| formula | symmetry | system | theory | result | lab value |
|---|---|---|---|---|---|
| LaCuS2 | P21/c | at 4 GPa | PBEsol | lattice parameter along the a axis 6.330 Å; b 7.163 Å; lattice parameter c 6.726 Å; density ρ 5.859 g/cm3; mean NN distance 2.416 Å; shortest center-to-vertex distance in the S coordination polyhedron 2.268 Å | LaCuS2 (monoclinic, P21/c) at ambient pressure: density = 5.29 g/cm³ (single crystal, directly measured density); LaCuS2 (P21/c): a = 6.619, b = 7.31, c = 6.926 Å (diffraction, on the paper's own axes) |
| silver chromium niobium oxide Ag₂Cr₃NbO₈ | R3̄m, rhombohedral | - | PBE+U | lattice parameter along the a axis 6.271 Å; lattice parameter c 15.45 Å | - |
| SiO₂ | P6₂22, hexagonal | +1% biaxial strain parallel to (112̄0) | LDA | lattice parameter along the a axis 5.066 Å; lattice parameter c 5.585 Å; density ρ 2.437 g/cm3; mean NN distance 1.608 Å; shortest center-to-vertex distance in the Si coordination polyhedron 1.606 Å; d_max from Si to its first coordination shell 1.609 Å | unstrained SiO2 (β-quartz, P6222): density = 2533 kg/m³ (high-temperature phase); unstrained SiO2 (β-quartz, P6422): a = 5, c = 5.46 Å |
| WSiC₂ | P3m1, trigonal | +0.75% biaxial strain parallel to (0001) | PBEsol | lattice parameter along the a axis 3.113 Å; lattice parameter c 5.567 Å; density ρ 8.387 g/cm3; mean NN distance 1.937 Å; shortest center-to-vertex distance in the C coordination polyhedron 1.888 Å; d_max from C to its first coordination shell 2.097 Å | - |